Simulation summary

crystal & symmetry & method & remark & result & measured \\
\hline
Cs$_2$Ag$_2$Br$_5$ & P4/mmm, tetragonal & r2SCAN+rVV10 & - & mean Bader charge (Cs) 0.85 e; mean Bader charge (Ag) 0.58 e; mean Bader charge (Br) -0.57 e & - \\
C$_6$H$_8$N$_2$O$_6$ & P$\bar{1}$, triclinic & r2SCAN+rVV10 & - & electrons per atom (filled shells, N 2p) 3.5; band centre from the valence band top (filled shells, N 2p) -3.45 eV & - \\
Y$_2$MoO$_4$(SeO$_3$)$_2$ & P$\bar{1}$, triclinic & r2SCAN meta-GGA & - & energy above hull 0.0 meV/atom; cohesive energy 5.46 eV/atom; density 4.86 g/cm³ & - \\
Y3Fe7Co2 & R-3m & r2SCAN meta-GGA & - & shear modulus 61.0 GPa; Young's modulus 155 GPa; Poisson ratio 0.27; density 6.88 g/cm³; hydrostatic bulk modulus 111 GPa; universal anisotropy index 0.07 & - \\
La$_3$BC$_3$ & Cmcm, orthorhombic & r2SCAN meta-GGA & - & interband ε2 (0.5 eV) 3.3; interband ε2 (0.75 eV) 6.6; interband ε2 (1 eV) 8.3; interband ε2 (1.25 eV) 7.6; interband ε2 (1.5 eV) 8.1; interband ε2 (2 eV) 8.1 & - \\
AcRhPN & P4/nmm & r2SCAN meta-GGA & - & nearest neighbours (P–N) 1.70 Å; nearest neighbours (Rh–P) 2.38 Å; nearest neighbours (Ac–N) 2.60 Å & - \\
Ti$_2$O(PO$_4$)$_2$·2H$_2$O & P$\bar{1}$, triclinic & HSE06 hybrid DFT & - & calculated band gap 4.5 eV & - \\
ErNiNpO6 & P-31c & HSE06 hybrid DFT & 4f levels left out & calculated least direct gap 2.54 eV; calculated band gap with spin-orbit coupling 2.29 eV & - \\
Cd3MnS4 & P-43m & r2SCAN+rVV10 & - & nearest neighbours (Mn–S) 2.41 Å; nearest neighbours (Cd–S) 2.53 Å & - \\
C$_{14}$H$_{12}$O$_{10}$Pb$_2$S$_2$ & P2$_1$/c, monoclinic & r2SCAN+rVV10 shifted to the HSE06 gap & - & refractive index at long wavelengths 1.85; electronic permittivity 3.41; refractive index at 589 nm 1.90; birefringence at long wavelengths 0.014; birefringence at 589 nm 0.029; Abbe number 20 & - \\
Tl$_2$HgReCl$_8$ & P$\bar{1}$, triclinic & r2SCAN+rVV10 shifted to the HSE06 gap & - & refractive index at 589 nm (at 29° from a) 2.01; refractive index at 589 nm (at 12° from c) 2.04; refractive index at 589 nm (nearly perpendicular to the ac plane) 2.12 & - \\
MnPt$_6$Zn & P4/mmm, tetragonal & r2SCAN meta-GGA & - & shear modulus 84.1 GPa; Young's modulus 225 GPa; Poisson ratio 0.34; density 18.1 g/cm³; hydrostatic bulk modulus 231 GPa; universal anisotropy index 0.37 & - \\
MnFe$_3$Rh$_4$ & P4/mmm, tetragonal & r2SCAN meta-GGA & - & states at the Fermi level per eV per atom of its element (Mn 3d) 0.13; states at the Fermi level per eV per atom of its element (Fe 3d) 0.54; states at the Fermi level per eV per atom of its element (Rh 4d) 0.12 & - \\
YbBiCl6 & C2 & r2SCAN+rVV10 & - & electrons per atom (filled shells, Yb 5d) 1.9; electrons per atom (filled shells, Yb 4f) 13.1; band centre from the valence band top (filled shells, Yb 4f) -1.85 eV; electrons per atom (filled shells, Bi 6s) 2.0; band centre from the valence band top (filled shells, Bi 6s) -8.46 eV; electrons per atom (filled shells, Bi 6p) 1.8 & - \\
Pt$_2$HfIn & P6$_3$/mmc, hexagonal & r2SCAN meta-GGA & - & volume 19 Å³ per atom & - \\
Sc2CrZnC & P4/mmm & r2SCAN meta-GGA & - & magnetisation 0.33 T; spin polarisation at Fermi level -9 % & - \\
Pd$_5$In & C2/m, monoclinic & r2SCAN meta-GGA & - & formation energy -0.3 eV per atom & - \\
Sc$_2$TiNi$_2$ & P4/mbm, tetragonal & r2SCAN meta-GGA & - & mean Bader basin volume (Sc) 11.9 Å³; mean Bader basin volume (Ti) 16.1 Å³; mean Bader basin volume (Ni) 21.8 Å³ & - \\
CaCoF$_5$ & P2$_1$/c, monoclinic & r2SCAN+U & - & calculated least direct gap 2.57 eV & - \\
C$_{14}$H$_{12}$CoN$_4$ & C2/c, monoclinic & r2SCAN+rVV10 & - & calculated band gap 2.0 eV & - \\
ScFeOs & Imma, orthorhombic & r2SCAN meta-GGA & - & plasma frequency 4.08 eV; rms Fermi velocity 4.69 ×10⁵ m/s; resistivity times mean free path 14.6 ×10⁻¹⁶ Ω m²; lowest plasma frequency 3.44 eV; highest plasma frequency 5.03 eV; resistivity times mean free path along best axis 10.4 ×10⁻¹⁶ Ω m² & - \\
MgSO4 & Pnma & r2SCAN meta-GGA & - & volume 12 Å³ per atom & volume = 11.30 Å³/atom (4 K, diffraction) \\
SrAu$_2$In$_2$ & Pnma, orthorhombic & r2SCAN meta-GGA & - & permittivity at 633 nm (ε1) -13; permittivity at 633 nm (ε2) 13 & - \\
Ba$_5$Hf$_2$N$_6$ & P$\bar{1}$, triclinic & r2SCAN meta-GGA & - & energy above hull 0.0 meV/atom; cohesive energy 5.19 eV/atom; density 6.68 g/cm³; formation energy with spin-orbit coupling -1.217 eV/atom & - \\